PET-OMat-S (machine-learned potential) gives N$_{3}$Ta$_{2}$W [No. 174] an elastic stiffness coefficient c$_{44}$ of 175.2 GPa, a Voigt-Reuss-Hill Poisson ratio ν$_{VRH}$ of 0.290, a longitudinal wave speed c$_{L}$ in a polycrystal of 6.084 km/s, a transverse wave speed c$_{T}$ in a polycrystalline solid of 3.310 km/s and an elastic Debye temperature θ$_{D}$ of 489.4 K.
LDA gives MgGe2 [R-3m] a density of states within about 0.2 eV of the Fermi energy of 0.261 states/eV per atom and an avg. Fermi velocity v$_{F}$ of 8.049 10⁵ m/s.
HSE06 predicts that BIn$_{3}$P$_{4}$ [No. 38] has a calculated band-gap energy of 0.71 eV.
BLYP gives La$_{2}$Ni$_{3}$Sb$_{4}$Zn [No. 115] (+1% uniaxial strain along [110], other dimensions held) (remark: doubtful: the average over energy may be far from the value at the Fermi level itself, and can even change the other way) a density of states within about 0.2 eV of the Fermi energy of 0.414 states/eV per atom.
optB88-vdW gives Al$_{5}$Sn$_{3}$ [No. 123] a ΔE$_{f}$ of 0.20 eV per atom.
HSE03 gives MoS$_{3}$Sr [No. 221] (at 4.5 GPa) a density of states within about 0.2 eV of the Fermi energy of 0.431 states/eV per atom.
LDA predicts that Cr$_{4}$GaSe$_{4}$Te$_{4}$ [No. 216] (remark: doubtful: it includes the strain energy of another functional's geometry) has a ΔE$_{f}$ of -0.36 eV per atom.
r2SCAN+rVV10 predicts that Ni$_{2}$RhSc$_{4}$Zn [No. 166] has an atomic volume of 16.4 Å3/atom.
HSE06+D3(BJ) predicts that C$_{10}$H$_{14}$O$_{4}$Pt [No. 2] has a calculated band-gap energy of 3.63 eV.
LDA predicts that CO$_{2}$ [No. 136] (started as P42/mnm) has an atomic volume of 12.3 Å3/atom. In experiments on CO2 (Pa-3), the volume is 14.82 Å³/atom (150 K, diffraction).
r2SCAN gives IrLiSnZr [No. 216] (remark: without LO-TO splitting) a highest Γ-point phonon frequency of 378 cm-1.
OFR2 gives AsH$_{4}$Rb [No. 5] a calculated band-gap energy of 1.91 eV.
r2SCAN+rVV10 predicts that Pb$_{4}$Se$_{5}$Sn [No. 166] (at 1.5 GPa) has a calculated smallest direct gap of 0.265 eV.
MS-B86bl gives CdSbO2F [P21/m] a calculated band-gap energy of 2.32 eV.
PBEsol predicts that CsAgF4 [P4/mmm] has a density of states within about 0.2 eV of the Fermi energy of 0.210 states/eV per atom.
PBEsol gives C$_{4}$Hf$_{5}$N [No. 166] a ΔE$_{f}$ of -1.21 eV per atom.
LDA gives CdInLi$_{2}$ [No. 225] a ΔE$_{f}$ of -0.34 eV per atom.
r2SCAN gives CaCoGe$_{2}$Ru [No. 5] (remark: doubtful: the average over energy may be far from the value at the Fermi level itself, and can even change the other way) a density of states within about 0.4 eV of the Fermi energy of 0.525 states/eV per atom.
r2SCAN predicts that CoIrTi$_{6}$ [No. 139] has a unit-cell parameter a of 4.289 Å, a lattice parameter c of 13.61 Å, a mass density of 7.145 g/cc and an avg. NN distance r$_{NN}$ of 2.689 Å.
HISS gives BrDyI [No. 11] a net magnetization of 1.33 μ_B/atom.
LDA gives CoGeMnV [No. 99] a density of states within about 0.2 eV of the Fermi energy of 0.814 states/eV per atom and an avg. Fermi velocity v$_{F}$ of 2.069 10⁵ m/s.
PBEsol predicts that MgO$_{4}$V$_{2}$ [No. 63] has an atomic volume of 9.3 Å3/atom. In experiments on MgO4V2 (Fd-3m), the volume is 10.66 Å³/atom (diffraction).
r2SCAN gives ZrTiGeSi3 [C2] (+3.6% uniaxial strain along [001]) a density of states within about 0.2 eV of the Fermi energy of 0.350 states/eV per atom, an elastic strain energy of 16.89 meV/atom and a uniaxial tensile stress (negative in compression) of 9.411 GPa.
PET-OMAD-S (machine-learned potential) predicts that ordered In$_{0.75}$Ga$_{0.25}$Te$_{0.75}$Se$_{0.25}$ [No. 8] has a lowest optical-branch frequency at the BZ center (negative for an imaginary mode) of 53.34 cm-1.
PBEsol+SOC gives AgNiS$_{2}$ [No. 194] (+0.75% biaxial strain in the (0001) plane) a calculated band-gap energy of 0.00 eV.
r2SCAN gives Cr$_{3}$Zn [No. 65] an atomic volume of 11.8 Å3/atom.
PET-OMAD-S (machine-learned potential) predicts that Hf3Si5C8 [P3m1] has a lowest optical-branch frequency at the BZ center (negative for an imaginary mode) of 20.86 cm-1.
r2SCAN+D3(BJ) gives N [No. 2] (+0.75% uniaxial strain along [010]) a calculated band-gap energy of 7.33 eV. Experiment gives N2 (Pa-3) an optical gap of 8.5 eV (film, 6 K, VUV absorption).
r2SCAN predicts that C$_{4}$Si$_{3}$Ti [No. 38] has a Hill-averaged shear modulus G$_{H}$ of 126.7 GPa, a VRH Young's modulus of 315.5 GPa, a Voigt-Reuss-Hill Poisson ratio ν$_{VRH}$ of 0.245, a longitudinal wave speed c$_{L}$ in a polycrystal of 10.52 km/s and a transverse wave speed c$_{T}$ in a polycrystalline solid of 6.112 km/s.
r2SCAN+D3(BJ) predicts that C$_{3}$F$_{6}$ [No. 2] has a lowest optical-branch frequency at the BZ center (negative for an imaginary mode) of 35.68 cm-1.
PBEsol predicts that ordered Hf$_{0.5}$Zr$_{0.5}$SnAs [No. 46] has a ΔE$_{f}$ of -0.55 eV per atom.
PET-OMAD-S (machine-learned potential) gives ordered Ga$_{1.5}$Al$_{1.5}$P$_{2}$N [No. 156] a Hill-averaged shear modulus G$_{H}$ of 48.24 GPa, a VRH Young's modulus of 124.8 GPa, an elastic stiffness coefficient c$_{11}$ of 165.6 GPa, an elastic stiffness coefficient c$_{12}$ of 65.73 GPa, an elastic stiffness coefficient c$_{13}$ of 57.73 GPa and an elastic stiffness coefficient c$_{33}$ of 216.4 GPa.